| formula | space group | system | method | volume [Å³ per atom] | observed |
|---|---|---|---|---|---|
| chalcopyrite CdSnP2 | I-42d | - | DFT-HSE06 | 25.5 | - |
| MnAl₆Si₂ | No. 189 | - | DFT-r2SCAN | 15.4 | - |
| ottemannite Sn2S3 | Pnma | - | HSE06+D3 | 22.3 | volume 23.28 Å³/atom (diffraction) |
| PbAs2O6 | P-31m | - | r2SCAN+rVV10 | 12.6 | - |
| Ni₂MnTe₃ | No. 194 | - | rev-vdW-DF2 | 19.4 | - |
| CeZn₂Al₂ | No. 139 | - | DFT-r2SCAN | 19.2 | - |
| Ba₂HfTiO₆ | No. 225 | no spin | r2SCANh | 13.5 | - |
| MgS2O7 | P-1 | - | r2SCAN+rVV10 | 13.1 | - |
| Ca₃ZnV₁₂O₃₂ | No. 12 | - | DFT-HSE06 | 13.1 | - |
| Sr₇Al₁₂ZrO₂₄Se₂ | No. 8 | - | DFT-r2SCAN | 17.3 | - |
| BaAgSn₃ | No. 107 | - | r2SCAN+rVV10 | 28.5 | - |
| PtIn | No. 12 | - | revTPSS | 18.4 | - |
| UZr3N4 | P2/c | - | DFT-r2SCAN | 12.7 | - |
| MnCoB₃ | No. 63 | - | DFT-r2SCAN | 7.7 | - |
| Ba2Hf7O16 | R-3 | - | r2SCAN0 | 12.8 | - |
| Y₄IrTe₃ | No. 65 | - | r2SCAN+rVV10 | 28.3 | - |
| Cd2SnSiP4 | I-4 | - | r2SCAN+rVV10 | 23.1 | - |
| CaCrF4 | I4/mcm | - | DFT-PBEsol | 12.8 | - |
| PmSe | No. 225 | - | DFT-r2SCAN | 26.0 | - |
| Sc₁₂Al₁₁AsN₂₄ | No. 6 | - | DFT-HSE06 | 12.1 | - |
| La₃YO₆ | No. 206 | - | DFT-HSE06 | 17.4 | - |
| Bi₂Mg₄O₉ | No. 165 | - | DFT-r2SCAN | 11.4 | - |
| Cu₂HfSe₃ | No. 9 | - | DFT-r2SCAN | 22.9 | - |
| Fe₁₂GaSi₃ | No. 166 | - | DFT-r2SCAN | 11.4 | - |
| BaPd2P4 | I4/mmm | - | DFT-r2SCAN | 19.9 | - |
| Pd₅Cu₂Au₅ | No. 12 | - | DFT-r2SCAN | 15.4 | - |
| CaTiTeO₆ | No. 149 | - | DFT-HSE06 | 12.8 | - |
| Sn₃WO₆ | No. 15 | - | r2SCAN+U | 16.9 | - |
| ReB₃ | No. 187 | - | DFT-r2SCAN | 8.4 | - |
| Pd₃Se₄ | No. 166 | - | DFT-r2SCAN | 30.1 | - |
| Sc₂Ti | No. 139 | no spin | DFT-r2SCAN | 22.2 | - |
| Sr₂MgTeO₆ | No. 12 | - | DFT-r2SCAN | 12.4 | - |